r2SCAN+rVV10 gives Nb4GaSe9 in P3m1 a net magnetization of 0.00 μB per atom.
PBEsol predicts that AlIr3Zr2Ge(01-15) surface in R3m (remark: may be polar) has a surface formation energy of 2.09 J m⁻².
r2SCAN+rVV10 gives Ir2Pb3Te3(10-11) surface in R-3 a WF of 4.53 eV.
r2SCAN gives Pd16BBi7 in P1 a shear elastic modulus of 18 GPa and a modulus of elasticity in tension of 52 GPa.
r2SCAN+rVV10 predicts that Cu2ThP2 in P-3m1 has a bulk modulus B_0 of 121 GPa.
r2SCAN gives Cu4La3BaO12 in Im-3 an average volume per atom of 11.6 A^3/atom.
r2SCAN+rVV10 predicts that GaYCaGeTe2 in R-3m has a computed band gap of 0.00 eV.
r2SCAN gives the (0001) surface of Ta3AuC2 in P-3m1 a surface formation energy of 1.10 J m⁻².
r2SCAN predicts that interstitial H in D019 Fe3Sn in P63/mmc (remark: in a cell of 16 atoms) has a binding energy E_b of one inserted H atom of -0.10 eV and a volume change on inserting one H atom of 2.5 Å3.
r2SCAN predicts that Sn4TiGe3O12 in I-42d has a shear elastic modulus of 25 GPa and a modulus of elasticity in tension of 64 GPa.
r2SCAN+rVV10 predicts that DyCsSeS in P6_3mc (remark: 4f levels left out) has a computed band gap of 2.22 eV.
r2SCAN predicts that Ac3GeSe2(103) surface in Immm has a WF of 2.47 eV.
r2SCAN gives Zr5Ge3O16 in C2 a computed band gap of 4.53 eV.
r2SCAN, without spin-orbit coupling, over all directions predicts that Zn2SnSiP4 in I-4 has a CBM effective mass of 0.51 m_e.
HSE06 predicts that BeB12H10 in C2/c has a computed band gap of 5.49 eV.
HSE06+D3 predicts that Mo13NiS26 in R3 has a ΔE_f of -0.94 eV atom⁻¹.
r2SCAN gives InSc3O6(110) surface in Pcca a surface formation energy of 1.42 J m⁻².
r2SCAN gives PbAcGe(111) surface in Cmcm a surface formation energy of 0.63 J m⁻².
r2SCAN predicts that BaGe4O9 (barium tetragermanate) in C2 (treated as non-magnetic) has an average volume per atom of 13.0 A^3/atom. In the lab, BaGe4O9 (P3) shows a volume of 13.17 Å³/atom (diffraction).
r2SCAN+rVV10 gives GeSi8 in P21 a ΔE_f of 0.05 eV atom⁻¹.
r2SCAN predicts that Pd3Pt5Au4 in P4/mmm has a volumetric mass density of 18.11 g cm⁻³, a decomposition energy (negative if stable) of 28 meV/atom, a crystal binding energy relative to isolated atoms of 4.54 eV atom⁻¹ and a D(E_F) of 0.91 per eV per atom.
r2SCAN+rVV10 predicts that Cr7Al8Se20 in C2/m has a volumetric mass density of 4.53 g cm⁻³, a decomposition energy (negative if stable) of 45 meV/atom, a crystal binding energy relative to isolated atoms of 4.01 eV atom⁻¹ and a D(E_F) of 0.25 per eV per atom.
PBEsol predicts that alpha-PbO2-type GeO2 in Pbcn has a volumetric mass density of 6.27 g cm⁻³ and a decomposition energy (negative if stable) of 33 meV/atom. When GeO2 (phase not stated) is measured, the density is 4.28 g/cm³.
r2SCAN+D4 predicts that TiHf3PoTe in P4mm has a ΔE_f of -0.47 eV atom⁻¹.
r2SCAN gives Nb4Na3O8 in P-6m2 a volumetric mass density of 5.32 g cm⁻³, a decomposition energy (negative if stable) of 59 meV/atom, a crystal binding energy relative to isolated atoms of 5.93 eV atom⁻¹ and a D(E_F) of 0.15 per eV per atom.
r2SCAN+rVV10 predicts that NiGeO4 in Pnma has a shear elastic modulus of 99 GPa and a modulus of elasticity in tension of 255 GPa.
r2SCAN predicts that Zn3CdMgO5(011) surface in P2_1/c has a surface formation energy of 0.93 J m⁻².
r2SCAN gives the (111) surface of alpha-Sn in Fd-3m a WF of 4.54 eV. Measurements on Sn (β (white tin), I41/amd) find a work function of 4.3 eV (photoelectric).
r2SCAN predicts that Al3CuLa4O12 in R-3 has a ΔE_f of -3.25 eV atom⁻¹.
r2SCAN predicts that Cs2BaSiO4 in C2/m has a ΔE_f of -2.64 eV atom⁻¹.
r2SCAN+rVV10 gives GdO (gadolinium(II) oxide) in P3m1 a mean sound velocity (Debye average) of 2.42 km s⁻¹, a longitudinal sound velocity along the fastest direction of 4.54 km s⁻¹, a minimum sound velocity over all directions of 1.88 km s⁻¹, a Z_ac (polycrystalline) of 35.4 MRayl and a minimum lattice thermal conductivity at 300 K (Cahill model) of 0.67 W/(m K).
r2SCAN+U gives Cr3ScLi4Si4O16 in P2 a computed band gap of 3.43 eV.